At the r2SCAN+D3(BJ) level, AgSbS16F6 (space group No. 15) (at 1.5 GPa) shows a lowest optical phonon frequency at Γ (imaginary shown as negative) of 27.01 cm^-1.

At the WC level, MgMnSe2 (space group No. 115) shows a maximum spin magnetic moment on a single atom of 4.183 Bohr magnetons, a magnetocrystalline anisotropy energy (positive for an easy axis) of 0.026 meV/atom, a volumetric magnetocrystalline anisotropy K_mc (positive for easy axis, negative for easy plane) of 0.167 MJ/m³ and an orbital magnetic moment of the most magnetic element of 0.014 Bohr magnetons.

At the PET-OMAD-S+D3(BJ) (machine-learned potential) level, B5PAs2Sb2 (space group I-4m2) shows a mean atomic volume of 14.4 Å³ per atom.

According to HSE06, AuAl (space group P21/m) (+1.5% uniaxial strain along [001]) has a DOS within ~0.2 eV of E_F of 0.206 states/eV per atom.

According to r²SCAN, alpha-magnesium pyrovanadate (space group No. 14) (-1% uniaxial strain along [010]) has a strain energy per atom of 0.528 meV/atom and a uniaxial stress (tension positive) of -1.441 GPa.

According to HSE06, TiNi4Zn2Ge (space group P4/mmm) (P4/mmm order with 67% unlike pairs) (remark: doubtful: it includes the strain energy of another functional's geometry) has an energy difference ΔE with respect to the P4/mmm arrangement having 100% dissimilar-atom pairs of -61.49 meV/atom.

At the r2SCAN+SOC level, UCoGa5 (space group P4/mmm) (+3% uniaxial strain along [001]) shows a mean atomic volume of 17.0 Å³ per atom. Measurements on unstrained UCoGa5 (P4/mmm) find a volume of 17.24 Å³/atom (diffraction).

At the r2SCAN+D3(BJ) level, C2H6N10O2 (space group No. 2) (at 2 GPa) (remark: without LO-TO splitting) shows a highest-frequency Γ mode without LO–TO splitting of 3054 cm^-1.

At the r²SCAN level, WMo5N3 (space group P3m1) (+3% biaxial strain in the (0001) plane) shows a theoretical band-gap energy of 0.00 eV.

At the r2SCAN+rVV10 level, Ba2CdBr6 (space group No. 162) shows a density of 4.206 g/cc, an average nearest-neighbor distance ⟨d_NN⟩ of 2.908 Å, a cell length a of 7.905 Å, a c-axis length of 6.321 Å and an average distance from the Ba site to its 6 nearest neighbors of 3.214 Å.

At the r²SCAN level, hafnium dioxide (space group No. 205) (remark: doubtful: two programs disagree under PBEsol) shows a mean atomic volume of 11.3 Å³ per atom. Experiment gives HfO2 (P21/c) a volume of 11.53 Å³/atom (diffraction).

According to PET-OMAD-S+D3(BJ) (machine-learned potential), Hf3PtSe8 (space group No. 2) (P-1 order) has a mean atomic volume of 21.6 Å³ per atom.

According to r2SCAN+D3(BJ), BiI2 (space group No. 12) has a theoretical band-gap energy of 1.02 eV.

At the MACE-MPA-0 (machine-learned potential) level, Hf2Zr2Al3 (space group No. 191) (+1% biaxial strain in the (0001) plane) shows a strain energy per atom of 2.453 meV/atom and a mean in-plane stress σ_∥ (positive = tensile) of 1.998 GPa.

According to r2SCAN+D3(BJ), ordered Ga0.625Al0.375Te0.375Se0.625 (space group No. 156) (+2.4% shear strain between [11-20] and [1-100]) has a directionally averaged hole effective mass (harmonic mean) of 0.295 m_0, a strain energy per atom of 1.612 meV/atom and a shear stress of 0.829 GPa.

At the r²SCAN level, Zr2WSi2 (space group No. 127) (+0.8% biaxial strain in the (001) plane) shows a DOS within ~0.2 eV of E_F of 0.304 states/eV per atom, a strain energy per atom of 2.398 meV/atom and a mean in-plane stress σ_∥ (positive = tensile) of 2.811 GPa.